Computed values

- KSrFe4As4 (space group C2/m): SevenNet-l3i5 (machine-learned potential) E_form -0.45 eV atom⁻¹
- Pb2Si4C3Ge3 (space group P3m1): LDA (remark: doubtful: it includes the strain energy of another functional's geometry) E_form 0.46 eV atom⁻¹
- Fe3IrPt3Ni (space group P2/m): GGA-PBEsol E_form -0.09 eV atom⁻¹
- NiCuAl (space group F-43m): PET-OMat-S (machine-learned potential) E_form 0.01 eV atom⁻¹
- NbGe2Sb (space group R3m): PET-OMat-S (machine-learned potential) (remark: doubtful: it relaxed to a cell whose proportions differ from the given one's by over 8%) E_form 0.09 eV atom⁻¹
- Ba3Ti2SnO9 (space group Cm): MACE-MPA-0 (machine-learned potential) E_form -2.92 eV atom⁻¹
- KLaSn2O6 (space group P4/mmm): PBE+D3 (remark: doubtful: it includes the strain energy of another functional's geometry) E_form -2.15 eV atom⁻¹
- tetragonal germanium disulphide (space group I-42d): PBE+D3(BJ) E_form -0.43 eV atom⁻¹ [experimental value: GeS2 (P21/c): formation enthalpy = -125 kJ/mol (at 298 K, by fluorine bomb calorimetry)]
- LiZnAuSn (space group F-43m): r²SCAN E_form -0.22 eV atom⁻¹
- Nb3CrN4 (space group C2/m): MACE-MPA-0 (machine-learned potential) (remark: not the ground state) E_form -0.82 eV atom⁻¹
- rock-salt bismuth monoselenide: r2SCAN+D4 (remark: doubtful: it includes the strain energy of another functional's geometry) E_form -0.15 eV atom⁻¹ [experimental value: BiSe (P-3m1): formation enthalpy = -44 kJ/mol (298.15 K, solution calorimetry)]
- Sr2TiOsS6 (space group I4/m): PW91 E_form -1.30 eV atom⁻¹
- SbGa3P4 (space group R3m): LAK (remark: doubtful: it includes the strain energy of another functional's geometry) E_form -0.23 eV atom⁻¹
- InAuSb2 (space group P3m1): SevenNet-l3i5 (machine-learned potential) (remark: doubtful: it relaxed to a cell whose proportions differ from the given one's by over 8%) E_form 0.00 eV atom⁻¹
- Ni3GaBi (space group P-6m2): GGA-PBE E_form 0.05 eV atom⁻¹
- SnGeS3Se (space group P1): r²SCAN E_form -0.41 eV atom⁻¹